Simulation summary

1. WRuNi2 (space group P4/mmm, no. 123): GGA-PBEsol formation energy -0.1 eV/atom
2. Cd2ZnS2Te (space group P3m1, no. 156): PET-OMAD-S (machine-learned potential) formation energy -0.5 eV/atom
3. Ba2CuAgCd2S5 (space group Cm, no. 8): r²SCAN formation energy -1.2 eV/atom
4. HfGeTe (space group P4/nmm, no. 129): MACE-MPA-0 (machine-learned potential) formation energy -0.7 eV/atom
5. Ag2CdSnSTe3 (space group Cm, no. 8): vdW-DF2 formation energy -0.3 eV/atom
6. ZrTa2N (space group P4/nmm): vdW-DF2 formation energy -0.9 eV/atom
7. iron trigallide (space group P4_2/mnm, no. 136): LDA (remark: doubtful: it includes the strain energy of another functional's geometry) formation energy -0.3 eV/atom; vs experiment: formation enthalpy = -99.2 kJ/mol (powder, 298 K, direct synthesis calorimetry)
8. CdPbF6 (space group R-3, no. 148): TPSS formation energy -1.9 eV/atom
9. Cd5ZnSSe5 (space group R3, no. 146): HSE formation energy -0.8 eV/atom
10. Zr3NbN4 (space group Pmm2, no. 25): SevenNet-0 (machine-learned potential) formation energy -1.5 eV/atom
11. Hf2Au3Zn (space group P4mm, no. 99): r2SCAN+D3(BJ) formation energy -0.4 eV/atom
12. SnHgS2 (space group P-3m1, no. 164): PET-MAD-S 1.6 (machine-learned potential) formation energy -0.4 eV/atom